Simulation summary

[r²SCAN+U] Ba2VO4 [P21/c, No. 14]: bulk modulus = 69 GPa
[r²SCAN+U] Ga2CrO5 [Cc, No. 9] (remark: the magnetic order is undecided): largest atomic moment = 1.91 μB, magnetisation = 0.30 T, size of the spin polarisation at Fermi level = 100 %, lead of parallel spins over the best other order = 0.0 meV per magnetic atom
[HSE] KLaTaMoO6 [P1, No. 1]: theoretical band gap = 1.71 eV
[HSE06 fit to orders, Monte Carlo] BaFe2S4 [Cccm, No. 66] (remark: classical, and 781 K with the quantum factor): Néel temperature by the fit to orders in HSE06 = 558 K
[r²SCAN+U] ScCrF5 [P4/nmm, No. 129]: largest atomic moment = 3.09 μB, magnetisation = 0.00 T, lead of parallel spins over the best other order = -21 meV per magnetic atom
[r²SCAN+U] CuMgNi2O4 [I4/mcm]: bulk modulus = 189 GPa
[r²SCAN] Sr3HfO5 [P4/nmm]: volume = 18.3 Å³ per atom
[r²SCAN] Fe4Rh3Ir9 [P4/mmm, No. 123]: largest atomic moment = 3.26 μB, lead of parallel spins over the best other order = -90 meV per magnetic atom
[r²SCAN+U] Fe5V4O15 [C2/c, No. 15]: volume = 12.2 Å³ per atom
[GGA-PBEsol] YFeGeH [P4/nmm, No. 129]: largest atomic moment = 1.43 μB, magnetisation = 0.00 T, size of the spin polarisation at Fermi level = 0.00 %, lead of parallel spins over the best other order = -29 meV per magnetic atom
[r²SCAN+rVV10] AgAs2P [I-42d, No. 122]: energy of formation = 0.16 eV per atom
[vdW-DF-cx] 1T-GeS2: volume = 19.5 Å³ per atom [experimental value: GeS2 (I-42d): volume 22.88 Å³/atom (diffraction)]
[r²SCAN+rVV10] Ti2VTeSe4 [P1, No. 1]: volume = 21.9 Å³ per atom
[r²SCAN] SbO2 [C2, No. 5], (10-1) face: surface energy = 0.33 J/m²
[r²SCAN with spin-orbit coupling] AgAs3 [I-42d]: inversion energy by r2SCAN (negative if inverted) = -0.70 eV
[r²SCAN] ZrFeRu2B2 [P-6m2]: density = 7.98 g/cm³, energy above competing phases = 608 meV/atom, cohesive energy = 5.86 eV/atom, states at Fermi level = 0.48 per eV per atom
[r²SCAN] Pt2O3 [P2/m, No. 10]: energy of formation = -0.48 eV per atom
[r²SCAN+rVV10] TiRu2P3 [P21/m]: net moment = 0.00 μB per atom
[r²SCAN] BeGa2GeN4 [Pna21, No. 33]: energy of formation = -0.69 eV per atom
[r²SCAN+rVV10] C36N2S5 [C2], (100) surface: surface energy = 0.16 J/m²
[diffusion Monte Carlo on cohesion (with LDA's fixed nodes, against r²SCAN)] Mg5(BO3)3F [Pnma, No. 62]: correction by diffusion Monte Carlo to the cohesive energy = -0.06 eV per atom
[r²SCAN+rVV10] PdGeAs2 [Pbcn, No. 60], spin polarization neglected: energy of formation = -0.23 eV per atom
[AFQMC on cohesion (against r²SCAN)] ordered BeSe0.5S0.5 [I-42d, No. 122]: correction by AFQMC to the cohesive energy = -0.02 eV per atom
[r²SCAN] NaNiF3 [Cmcm, No. 63]: largest altermagnetic splitting = 0.01 eV, mean altermagnetic splitting = 0.002 eV, lead of the best altermagnetic order over the best other = 0.0 meV per magnetic atom